Crystal & Symmetry & Case & Method & Remark & Result & experiment \\
\hline
AgCu2SbTe4 & I-42m & at 2 GPa & r2SCAN+SOC & - & density of states N(E) averaged over approximately E$_F$ ± 0.2 eV 0.149 states/eV per atom & - \\
Al$_2$Zn$_2$La & I4/mmm, no. 139 & - & MS-PBEl & - & density of states N(E) averaged over approximately E$_F$ ± 0.2 eV 0.288 states/eV per atom & - \\
ZnIn$_2$Hf & I$\bar{4}$m2, no. 119 & - & r2SCAN & - & density of states N(E) averaged over approximately E$_F$ ± 0.2 eV 0.597 states/eV per atom; average electron speed at the Fermi level 5.485 10⁵ m/s & - \\
ordered Ta$_{0.5}$Nb$_{0.5}$V$_2$ & F$\bar{4}$3m, no. 216 & - & rev-vdW-DF2 & doubtful: the average over energy may be far from the value at the Fermi level itself, and can even change the other way & density of states N(E) averaged over approximately E$_F$ ± 0.2 eV 1.482 states/eV per atom & - \\
MnGe & P6/mmm, no. 191 & - & PBEsol & - & density of states N(E) averaged over approximately E$_F$ ± 0.2 eV 0.685 states/eV per atom; spin polarization P close to the Fermi level 25.72 %; maximum site-projected spin moment 1.894 μ_B & MnGe (B20 cubic, P213): ordered moment 1.83 μB (for Mn, 10 K, neutron powder diffraction) \\
InCuAgY & F$\bar{4}$3m, no. 216 & - & OFR2 & - & density of states N(E) averaged over approximately E$_F$ ± 0.2 eV 0.349 states/eV per atom; average electron speed at the Fermi level 7.161 10⁵ m/s & - \\
HgCu$_2$GeTe$_2$SSe & Cm, no. 8 & +1.2% uniaxial strain along [001] & LDA & - & density of states N(E) averaged over approximately E$_F$ ± 0.2 eV 0.102 states/eV per atom; strain energy 0.783 meV atom⁻¹; stress along the uniaxial loading direction (positive for tension) 0.851 GPa & - \\
Al$_6$RuTi & P4/mmm, no. 123 & - & LDA & - & density of states N(E) averaged over approximately E$_F$ ± 0.2 eV 0.419 states/eV per atom & - \\